GaAl2N3 (I-4m2) by PBEsol → mean atomic volume 10.8 A^3/atom
LuPrSn6 (P4/mmm) by SevenNet-0 (machine-learned potential) → second-order elastic constant C44 13.80 GPa
MgZn2O3 (Cm) by PBE → smallest first-neighbour distance of zinc 1.998 Å, maximum distance from Zn to its first-shell neighbors 2.022 Å
ilmenite-type ZnSiO3 (R-3) by MACE-MPA-0 (machine-learned potential) → mean atomic volume 9.3 A^3/atom; vs expt.: ZnSiO3 (C2/c): volume 11.05 Å³/atom (diffraction)
ZnSiN2 (P3m1) by PBE → directionally averaged hole effective mass (harmonic mean) 0.585 m₀, arithmetic mean of the Voigt and Reuss shear moduli 91.12 GPa, Hill-averaged Young's modulus 231.1 GPa, second-order elastic constant C11 298.8 GPa, second-order elastic constant C12 112.7 GPa
Ni2AlFe (P4/mmm) by PBE → magnetization M 0.84 μB per atom
WTe2, 2D sheet by PBEsol → electron affinity (EA) 3.55 eV
Zr2MoRu3Si3 (Amm2), ε_[100] = +1%, uniaxial by PBE → average DOS within approximately ±0.2 eV of the Fermi level 0.575 states/eV per atom
Sn3HfF10 (Pmmm) by LDA (remark: doubtful: it includes the strain energy of another functional's geometry) → formation energy from the elements -2.84 eV/atom
CaMgAsI (Pmm2) by PET-OMat-S (machine-learned potential) → arithmetic mean of the Voigt and Reuss shear moduli 4.98 GPa, Hill-averaged Young's modulus 13.93 GPa, Poisson's ratio from the Hill-averaged bulk and shear moduli 0.398, longitudinal sound speed in the polycrystalline material 3.156 km s⁻¹, vt (polycrystal) 1.298 km s⁻¹, ΘD (elastic) 130.8 K
K2Sn2AsSb (P3m1), ε_[1-100] = +1%, uniaxial by PET-OMAD-S+D3(BJ) (machine-learned potential) → mean atomic volume 31.3 A^3/atom
NaInPI (R3m) by PBEsol → mean atomic volume 26.9 A^3/atom
NbAl5 (P6322), ε_[0001] = -0.8%, uniaxial by PBE → mean lateral strain ε_lat 0.304 %
CsCl-type LaMg by PBEsol → theoretical density 4.538 g/cm3, ⟨dNN⟩ 3.385 Å, lattice parameter along the a axis 3.909 Å, average Mg-site bond length (8 nearest neighbors) 3.385 Å; vs expt.: a = 3.965 Å (CsCl type, 298 K)
V2Rh3Sn2As (Pbam) by PBE → formation energy from the elements -0.26 eV/atom
HfTaNbN3 (Imm2), under 16 GPa by PET-OMat-S (machine-learned potential) → mean atomic volume 10.7 A^3/atom